Compound & Symmetry & Case & Functional & Remark & Result & observed \\
\hline
HfSi2GeO8 & Cmm2 & - & DFT (LDA) & - & harmonic average of the effective mass of holes over crystal directions 1.663 m0 & - \\
Pd2Fe7 & P-31m & - & DFT-PBEsol & - & computed energy gap 0.00 eV & - \\
α-platinum(IV) oxide & P-3m1, trigonal & - & r2SCAN+D3(BJ) & without LO-TO splitting & highest Γ-point phonon frequency 579 cm^-1 & highest zone-centre phonon 560 cm⁻¹ (α, Eg, highest of Raman-active modes only, Raman scattering) \\
SnIrScMg & F-43m, cubic & - & MACE-MPA-0 (machine-learned potential) & - & lowest zone-center optical phonon frequency (negative if imaginary) 88.23 cm^-1 & - \\
vacancy-ordered double perovskite rubidium hexachlorostannate & - & +2% axial strain in the [001] direction & DFT-r2SCAN & - & V/N 29.5 A^3/atom & unstrained Rb2SnCl6 (Fm-3m): volume 28.94 Å³/atom (diffraction) \\
ZnMg4O5 & R-3m, rhombohedral & - & AM05 & - & computed energy gap 3.41 eV & - \\
IrSr2H5 & I4mm, tetragonal & - & PBEsol+D3(BJ) & - & V/N 12.9 A^3/atom & - \\
orthorhombic copper germanium selenide & - & +1% biaxial (010) strain at constant perpendicular cell length & WC & - & density of states within about 0.2 eV of the Fermi energy 0.174 states/eV per atom & - \\
CuRh2Ti & P4/mmm, tetragonal & - & r2SCAN+SOC & - & computed energy gap 0.00 eV & - \\
Cu2TaTiGe4 & P4mm, tetragonal & - & TPSS & - & density of states within about 0.2 eV of the Fermi energy 0.201 states/eV per atom & - \\
SrGeS2 & Pm, monoclinic & - & DFT (LDA) & - & harmonic average of the effective mass of holes over crystal directions 0.405 m0 & - \\
CsCaCl3 & P4/mbm & - & DFT-HSE06 & - & computed lowest direct band-gap energy E_dir 6.976 eV & - \\
chalcopyrite zinc silicon nitride & - & under an applied pressure of 4.5 GPa & DFT-r2SCAN & - & volume change -1.942 % & - \\
V3TaP2 & I4mm, tetragonal & - & HSE12s & - & density of states within about 0.2 eV of the Fermi energy 0.398 states/eV per atom & - \\
Y2PtCuAl4 & Amm2 & on the lattice of Sc2PtCuAl4 & r2SCAN+SOC & - & density of states within about 0.2 eV of the Fermi energy 0.249 states/eV per atom & - \\
CuTi & Cmmm, orthorhombic & - & PET-OMat-S (machine-learned potential) & - & highest phonon frequency at q = 0 for the cell used in the calculation 251.9 cm^-1 & - \\
Ga3InP3As & R3m, rhombohedral & - & DFT-r2SCAN & - & V/N 22.2 A^3/atom & - \\
scandium sesquisulfide & C2/m, monoclinic & -1.5% axial strain in the [010] direction & DFT-r2SCAN & - & total energy per atom referenced to zero strain 1.835 meV/atom; axial stress under uniaxial loading (tensile positive) -1.847 GPa & - \\
Pt4Fe & C2/m, monoclinic & - & rVV10+SOC & - & computed energy gap 0.00 eV & - \\
WAl2O6 & P-31m, trigonal & (0001) biaxial strain, ε = -1.2% & PET-OMat-S (machine-learned potential) & - & total energy per atom referenced to zero strain 3.997 meV/atom; mean in-plane stress σ_∥ (positive = tensile) -5.612 GPa & - \\
La2AgP2O & C2/m & - & DFT-r2SCAN & - & CBM effective mass 0.34 m0 & - \\
InV2 & I4/mmm, tetragonal & - & DFT-r2SCAN & - & V/N 15.9 A^3/atom & - \\
Cd2Li2Rb2Se3S & C2, monoclinic & - & DFT-PBEsol & - & v_L (polycrystal) 3.090 km s⁻¹; transverse elastic wave velocity in the polycrystal 1.716 km s⁻¹; Debye temperature Θ_D from the average sound velocity 193.4 K & - \\
Mn2Ni3Co & P3m1, trigonal & - & DFT (LDA) & doubtful: it includes the strain energy of another functional's geometry & heat of formation 0.20 eV atom⁻¹ & - \\
tungsten telluride & R3m, rhombohedral & (0001) biaxial strain, ε = +1.5% & LDA (VWN) & - & computed energy gap 0.68 eV & WTe2 (1T' monolayer, Pmn21): band gap 0.06 eV (monolayer, film, ARPES) \\
Hg2Cd3Se5 & R3m, rhombohedral & (10-10) biaxial strain, ε = -1% & DFT-PBEsol & without LO-TO splitting & highest Γ-point phonon frequency 191 cm^-1 & - \\
In2Au3Ni & P-3m1, trigonal & - & DFT-HSE06 & - & computed energy gap 0.00 eV & - \\
HfTiMnIr & P4mm & - & DFT-HSE06 & - & heat of formation -0.40 eV atom⁻¹ & - \\
ZnCo2Ge2 & P-3m1, trigonal & - & SevenNet-l3i5 (machine-learned potential) & - & V/N 13.8 A^3/atom & - \\
SnAgNi2 & Cmcm, orthorhombic & - & DFT-HSE06 & - & computed energy gap 0.00 eV & - \\
KCs2P & Fm-3m & - & PET-OMat-S+D3(BJ) (machine-learned potential) & - & C11 11.89 GPa; C12 14.33 GPa; C44 12.18 GPa & - \\
Pt2Ti2GeSi & R3m, rhombohedral & -3% biaxial (0001) strain at constant perpendicular cell length & DFT-PBEsol & - & total energy per atom referenced to zero strain 41.76 meV/atom; mean in-plane stress σ_∥ (positive = tensile) -14.08 GPa & - \\